First-principles data

Compound & Space group & Case & experimental value & Method & Remark & Result \\
\hline
Ga5IrTa & P4/mmm & - & - & PET-OMat-S (machine-learned potential) & - & Hill-averaged shear modulus GH 35.69 GPa; Young's modulus E in the Hill approximation 97.77 GPa; c11 176.2 GPa; c12 93.95 GPa; c13 96.62 GPa; c33 202.6 GPa \\
Ga3P2Sb & I-4m2 & (001)-plane biaxial strain: +0.8% & Ga3P2Sb (alloy, F-43m): band gap 1.65 eV (film) & HSE06 & - & theoretical band gap 1.21 eV \\
HgSbP & Cm & +1.6% uniaxial strain along [010] & - & r2SCAN & - & near-Fermi-level density of states (DOS, window half-width ≈ 0.2 eV) 0.107 states/eV per atom \\
Al3Cl4O4V & Fmm2 & using the Sc3VO4Cl4 cell parameters & - & BEEF-vdW & - & theoretical band gap 0.57 eV \\
P2TaV & P-3m1 & using the VWP2 cell parameters & - & r2SCAN-L & - & near-Fermi-level density of states (DOS, window half-width ≈ 0.2 eV) 0.515 states/eV per atom \\
BaSiTe3 & C2/m & - & - & revM11 & - & theoretical lowest direct bandgap 6.104 eV \\
BeSe & P4/nmm & under uniaxial strain of +0.5% in the [100] direction & - & LDA & - & mean atomic volume 17.7 Å3/atom \\
CaRu2GeAs & I4mm & +0.5% biaxial strain in the (100) plane & - & optB88-vdW & - & near-Fermi-level density of states (DOS, window half-width ≈ 0.2 eV) 0.577 states/eV per atom; E_strain 0.494 meV per atom; mean in-plane stress (negative in compression) 0.845 GPa \\
BrFOSn2 & Cmme & +3.6% [010]/[001] shear strain & - & r2SCAN+D3(BJ)-ATM & - & low-frequency dielectric constant 42.5 \\
ordered Zn2AsI0.5Br0.5 & I-4 & +1.6% equibiaxial strain in (100), other strain components zero & - & r2SCAN & - & E_strain 3.686 meV per atom; mean in-plane stress (negative in compression) 1.357 GPa \\
tetrataenite (FeNi) & - & - & - & HSE06 & doubtful: it relaxed to a cell whose proportions differ from the given one's by over 8% & theoretical band gap 0.00 eV \\
AlCuRu2 & P4mm & - & - & r2SCAN+rVV10 & - & E_f -0.19 eV atom⁻¹ \\
N2OScTa & Pmc21 & - & - & r2SCAN & - & mean atomic volume 12.1 Å3/atom \\
Ca2MgO6Te & C2/m & - & - & r2SCAN & doubtful & orientationally averaged effective hole mass (harmonic average) 1.799 m₀ \\
AlCV2 MAX phase & - & (10-10)-plane biaxial strain: -1.5% & unstrained AlCV2 (MAX phase, P63/mmc): band gap 0 eV (a metal, no gap) & PBEsol & - & theoretical band gap 0.00 eV \\
CrF6Y & R-3 & (0001)-plane biaxial strain: -1.5% & - & r2SCAN & - & net magnetization 0.38 Bohr magnetons per atom \\
CaF6Pd & Fm-3m & (111)-plane biaxial strain: +2% & - & r2SCAN & - & lowest optical phonon frequency at Γ (imaginary shown as negative) -46.42 cm-1; average high-frequency dielectric constant 2.246; n∞ (orientational average) 1.499; extraordinary minus ordinary refractive index -0.009 \\
Ag3Sc2 & I4/mmm & - & - & SevenNet-0 (machine-learned potential) & - & Hill-averaged shear modulus GH 18.99 GPa; Young's modulus E in the Hill approximation 52.86 GPa; c11 92.12 GPa; c12 74.17 GPa; c13 75.17 GPa; c33 103.7 GPa \\
Ga2AlP2As & I-4m2 & at 3 GPa & - & r2SCAN & - & lowest optical phonon frequency at Γ (imaginary shown as negative) 88.48 cm-1; direction-averaged lattice contribution to the thermal conductivity at 300 K 36.23 W m-1 K-1; in-plane (⊥ c) lattice thermal conductivity at 300 K 39.98 W m-1 K-1; κl,avg (300 K, no isotope scattering) 36.90 W m-1 K-1 \\
CaCdSi2N4 & I-4 & on the lattice of CaZnSi2N4 & - & r2SCAN+D4 & - & low-frequency dielectric constant 10.3 \\
ordered EuSe0.5Te0.5 & Pmmn & - & - & PBEsol & - & spin polarization near EF 95.29 %; Hill-averaged shear modulus GH 30.49 GPa; Young's modulus E in the Hill approximation 74.41 GPa; highest spin moment of any atom 6.815 μB; Poisson's ratio (Voigt–Reuss–Hill average) 0.220; longitudinal sound velocity vl (polycrystalline) 3.444 km/s \\
Mg2N2Zn & I4/mmm & under uniaxial strain of -2% in the [100] direction & - & vdW-DF-C09 & - & mean atomic volume 11.8 Å3/atom \\
ordered Sn0.375Ge0.625 & P-4m2 & (110)-plane biaxial strain: +1.5% & - & PBEsol & - & lowest optical phonon frequency at Γ (imaginary shown as negative) 47.33 cm-1 \\
AlAsGa2O7 & Cm & - & - & PBEsol & - & compression modulus 154 GPa \\